DFT results

NaMgAs [P4/nmm] / hybrid DFT (HSE06) / magnetic moment 0.00 μB/atom
SeTeW [Pm, No. 6] / hybrid DFT (HSE06) / calculated direct band gap 1.49 eV
Zn(OH)2·H2O [P2_1, No. 4] / r2SCAN+rVV10 / calculated energy gap 3.49 eV
O3Sb2 [P4_2/nmc, No. 137] / DFT (PBE) / volume 17.9 Å³/atom [experiment: O3Sb2 (Fd-3m): volume = 17.17 Å³/atom (diffraction)]
HfAuGa [F-43m] / hybrid DFT (HSE06) / volume 20.2 Å³/atom
TlS [R3m] / DFT (r2SCAN) / E_form -0.31 eV per atom [experiment: TlS (I4/mcm): formation enthalpy = -52.72 kJ/mol (298 K)]
NiO8RbS2 [P-3, No. 147] / r2SCAN+U / E_form -1.58 eV per atom
CoRh9 [C2/m], transition: Néel / PBE force theorem / Curie-Weiss temperature ΘCW from force-theorem exchange parameters -66 K / force-theorem magnon bandwidth 63 meV / magnon velocity from the magnetic force theorem 20.4 km/s